r²SCAN run on PtTi4Te8 (P3m1) finished: calculated band gap Eg = 0.00 eV
HSE run on LuAgSi2O6 (C2/c) finished: calculated band gap Eg = 4.39 eV
r²SCAN run on monoclinic TiV47Ga15BC16 (Pm, #6) finished: calculated band gap Eg = 0.00 eV
r²SCAN run on orthorhombic NaV2O5 (Pmmn, #59) finished: calculated band gap Eg = 0.87 eV [lab value: optical gap = 0.9 eV (single crystal, 300 K, ellipsometry)]
DD-r2SCANH with spin-orbit coupling run on CaY2Te4 (R-3m) finished: calculated band gap Eg = 1.80 eV
HSE run on Li2Mo3Se4 (P1) finished: calculated band gap Eg = 2.03 eV
HSE06 with spin-orbit coupling run on NaAlSi2C3 (P42/mmc) finished: calculated band gap Eg = 1.48 eV
HSE run on Mg3Zr2Bi3 (P63/mcm) finished: calculated band gap Eg = 0.00 eV
HSE run on tetragonal RbBa3Te3Br (P4/mmm, #123) finished: calculated band gap Eg = 2.44 eV
r2SCAN+rVV10 run on 3R-AgGaO2 finished: calculated band gap Eg = 1.10 eV [lab value: optical gap = 2.4 eV (powder, optical onset)]
HSE06+D3 run on rhombohedral Tl2CaS4 (R-3m, #166) finished: calculated band gap Eg = 0.82 eV
HSE run on triclinic K2NaSrCaY3Mn4O16 (P-1, #2) finished: calculated band gap Eg = 1.71 eV
HSE run on orthorhombic BiZnF7 (Pmma, #51) finished: calculated band gap Eg = 3.20 eV
r2SCANh run on tetragonal Zn15PbSn8Si8P32 (P-4, #81) finished: calculated band gap Eg = 0.63 eV
HSE run on rhombohedral LiSbO3 (R-3, #148) finished: calculated band gap Eg = 4.57 eV
HSE run on Ba6HfSn5O18 (P-3m1) finished: calculated band gap Eg = 3.20 eV
r2SCAN+rVV10 run on monoclinic InAlS2 (C2/c, #15) finished: calculated band gap Eg = 1.80 eV
HSE run on monoclinic Li2LuYTe4 (P2/m, #10) finished: calculated band gap Eg = 1.08 eV
HSE run on Ba9PbBi16O34 (P1) finished: calculated band gap Eg = 2.54 eV
HSE06+D3 run on Mg5SeS4 (I4/mmm) finished: calculated band gap Eg = 3.63 eV
HSE run on Na2BaNiAl20TiO35 (P-1) finished: calculated band gap Eg = 3.87 eV
HSE06 with spin-orbit coupling run on cubic Au3NbTe4 (P-43m, #215) finished: calculated band gap Eg = 1.46 eV
r2SCANh run on Ge6Si6TeS23 (P1) finished: calculated band gap Eg = 2.71 eV
HSE run on hexagonal KYO2 (P6_3/mmc, #194) finished: calculated band gap Eg = 5.72 eV